Calculated properties

With HSE06+D3, we obtain for gamma-H4NBr in P4/nmm (-0.75% uniaxial strain along [100]) a calculated smallest valence-to-conduction band gap at the same k-point of 5.691 eV, a strain energy E_s of 0.048 meV atom⁻¹ and an axial stress under uniaxial loading (tensile positive) of -0.179 GPa.
Calculations on Ni2PdIn in P4/mmm with HSE12s (remark: doubtful) yield a B_0 of 102 GPa.
Calculations on Al1 H2 I5 in P1, no. 1 with HSEsol yield a calculated smallest valence-to-conduction band gap at the same k-point of 4.605 eV.
Calculations on Ca1 Ni3 Zn2 in P6/mmm, no. 191 with revTPSS yield a density of electronic states g(E) within roughly 0.2 eV on either side of the Fermi level of 0.564 states/eV per atom.
Calculations on Ag1 Cu1 In1 in P2₁/m, no. 11 (using the CuInSn cell parameters) with HSE06 hybrid DFT yield a calculated band gap of 0.00 eV.
With vdW-DF2, we obtain for O6 Pb1 Ru1 Te1 in P312, no. 149 (at p = 10 GPa) a net spin moment of 0.22 μB/atom.
With DFT (PBEsol), we obtain for ScPdGa5 in P4/mmm a lowest q = 0 optical phonon frequency ν_opt (minus sign if imaginary) of 89.01 cm-1.
Calculations on RhInBr6 in C2 with r2SCAN+D3(BJ) yield a lowest q = 0 optical phonon frequency ν_opt (minus sign if imaginary) of 59.32 cm-1.
Calculations on Li2YBiTe4 in P2/m with AM05 yield a calculated band gap of 1.29 eV.
With DFT (PBEsol), we obtain for Br2 Cl4 Cs1 In1 Zn1 in C2, no. 5 a static ε_r of 7.6.
With GW (G₀W₀@HSE06), we obtain for MgLa2GeO6 in R-3 a calculated band gap of 6.86 eV.
Calculations on Hf1 O4 Zr1 in I4̄m2, no. 119 (at p = 5 GPa) with r2SCAN meta-GGA yield a dilatation ΔV/V of -2.465 %.
Calculations on Mg1 Sb1 Ta1 in P4/nmm, no. 129 with PET-OMAD-S (machine-learned potential) (remark: doubtful: the cell is unstable against strain in DFT) yield a B_0 of 87 GPa.
Calculations on As1 Bi2 Mg4 O12 P1 in Amm2, no. 38 with PBEsol+D3(BJ) (remark: doubtful) yield a hole effective mass (harmonic mean over directions) of 2.157 m₀.
With r2SCAN+D3(BJ)-ATM, we obtain for LaP2O4I in P4/mmm an atomic volume of 15.5 A^3/atom.
With DFT (PBEsol), we obtain for CdSnGeZnO4 in Pm (+3% shear strain between [010] and [001]) a lowest q = 0 optical phonon frequency ν_opt (minus sign if imaginary) of 62.20 cm-1.
Calculations on SrCd4 in I4/mmm with PET-MAD-S 1.6 (machine-learned potential) (remark: doubtful: it relaxed to a cell whose proportions differ from the given one's by over 8%) yield a formation enthalpy of -0.28 eV per atom.
With DFT-LDA, we obtain for ilmenite-type CaSnO₃ (+1% biaxial strain parallel to (0001)) an atomic volume of 13.2 A^3/atom. In the lab, unstrained CaSnO3 (R-3) shows a volume of 13.29 Å³/atom (diffraction).
With DFT (PBEsol), we obtain for Ag3 Mg4 Sc1 in Im3̄m, no. 229 an atomic volume of 19.0 A^3/atom.
With SevenNet-l3i5 (machine-learned potential), we obtain for As3 P1 Si1 Sn1 Zn2 in P1, no. 1 an atomic volume of 23.5 A^3/atom.
Calculations on Zn2SeTe in R3m with DFT (PBEsol) yield a formation enthalpy of -0.51 eV per atom.
Calculations on Br1 Cs5 F4 in C2/m, no. 12 with DFT (PBEsol) (remark: doubtful) yield a hole effective mass (harmonic mean over directions) of 2.689 m₀.
With HSE06 hybrid DFT, we obtain for Au1 Zn1 in P3̄m1, no. 164 (SL with (m, n) = (3, 3)) a calculated band gap of 0.00 eV. Experiment gives Au1 Zn1 (CsCl type, Pm-3m) a band gap of 0 eV (a metal, no gap).
Calculations on Ge2 Si5 Sn1 in Pmm2, no. 25 (-3.6% biaxial strain parallel to (100)) with PET-OMat-S (machine-learned potential) yield an atomic volume of 21.8 A^3/atom.